Ti2Ta2NbIr5 intermetallic in P4/mmm; PBEsol; volume 15.2 Å³/atom
indium gold antimonide (In2AuSb3) in Imm2; r²SCAN; volume 33.1 Å³/atom
cadmium zinc telluride (Cd5ZnTe6) in C2/m; PET-MAD-S 1.6 (machine-learned potential); volume 28.4 Å³/atom
Ru in Im-3m; PBE; density of states within about 0.2 eV of the Fermi level 1.882 states/eV per atom; mean Fermi velocity 3.800 10⁵ m/s
indium gallium selenide (InGaSe3) in P6_3/mmc, on the lattice of InGaS3; PBEsol (remark: doubtful); density of states within about 0.2 eV of the Fermi level 0.021 states/eV per atom
ScAlTe2H2 in Pmm2; PBE; density of states within about 0.2 eV of the Fermi level 0.206 states/eV per atom
Sb2Te3 in Pnma, +2.4% uniaxial strain along [001]; TPSS; calculated band gap 0.46 eV [lab value: unstrained Sb2Te3 (R-3m): band gap 0.3 eV (300 K)]
Sn3S2Se in P-3m1; PET-OMAD-S (machine-learned potential); volume 24.5 Å³/atom
Al4Ga4NP7 in Cm; SevenNet-0 (machine-learned potential); volume 19.7 Å³/atom
lutetium telluride (Lu8Te) in P-62m, -2% uniaxial strain along [11-20]; r²SCAN; mean transverse strain 0.469 %
matlockite-type SrFI; PBEsol; calculated smallest direct gap 4.314 eV
lutetium mercury sulfide (Lu2HgS4) in Fd-3m; PBE; elastic constant C44 30.66 GPa; Poisson's ratio (Hill average) 0.336; longitudinal speed of sound in a polycrystal 3.826 km/s; transverse speed of sound in a polycrystal 1.901 km/s; elastic Debye temperature 218.0 K
Au5Bi intermetallic in R32, +1.6% uniaxial strain along [1-100], other dimensions held; LDA; density of states within about 0.2 eV of the Fermi level 0.264 states/eV per atom
CoInCu intermetallic in P3m1; PBE; density of states within about 0.4 eV of the Fermi level 1.012 states/eV per atom; largest spin moment on one atom 1.595 μB
SnSi6Ge7 in R3m; GFN1-xTB (tight binding); volume 23.8 Å³/atom
gamma′-AlNi3 in Pm-3m, on the lattice of MnNi3; PBEsol; mean distance to the nearest neighbour 2.478 Å; mean distance from the Al site to its 12 nearest neighbours 2.478 Å
manganese gallium aluminum boride (Mn4GaAlB4) in C2/m; SevenNet-0 (machine-learned potential); volume 9.3 Å³/atom
gallium lead silicide (Ga4PbSi) in R3m, +1% uniaxial strain along [0001]; PBEsol; lattice constant a 3.882 Å; lattice constant c 28.73 Å; density 6.832 g/cm³; mean distance to the nearest neighbour 2.682 Å; shortest distance from Si to its first shell of neighbours 2.566 Å; longest distance from Si to its first shell of neighbours 2.688 Å
Zr4Si3Ge in P2/m, on the lattice of Ti4Si3Ge; PW91; density of states within about 0.2 eV of the Fermi level 0.353 states/eV per atom
K3PBr6 in Fm-3m; vdW-DF-cx; formation energy -1.56 eV/atom
platinum palladium silicide (PtPdSi) in Pm; SevenNet-l3i5 (machine-learned potential); formation energy -0.67 eV/atom
Pb3Si5C4 in P3m1; SevenNet-l3i5 (machine-learned potential); volume 18.2 Å³/atom
titanium yttrium scandium oxide (TiYSc2O6) in R32; MACE-MPA-0 (machine-learned potential); formation energy -3.33 eV/atom
Ge3Si3N8 in P-6, -2% biaxial strain in the (0001) plane; HSE06@PBE; calculated band gap 4.90 eV
NbWCN in R3m; vdW-DF; volume 11.3 Å³/atom
Ga2AlInAsBi3 in Cm, +2% uniaxial strain along [010]; PBEsol; volume 31.0 Å³/atom
K2Se5 in P212121; PBE (remark: doubtful: the k-points may have missed a band edge, or a crossing of bands); electron effective mass 0.92 m_e
Ti2CN in P-3m1; PBEsol (remark: doubtful: it includes the strain energy of another functional's geometry); formation energy -1.42 eV/atom
molybdenum tungsten selenide (MoW2Se9) in Cmmm; LAK; density of states within about 0.4 eV of the Fermi level 0.693 states/eV per atom
SrAl2B2Se7 in R32; PW91; calculated smallest direct gap 1.884 eV
α-GaPO4 in P3_121, -0.75% biaxial strain in the (0001) plane; PBE; calculated band gap 4.44 eV [lab value: unstrained GaPO4 (P3121): band gap 7.1 eV]
sodium potassium cobalt fluoride (NaKCoF4) in I4mm; PBEsol; magnetic moment 0.43 μB/atom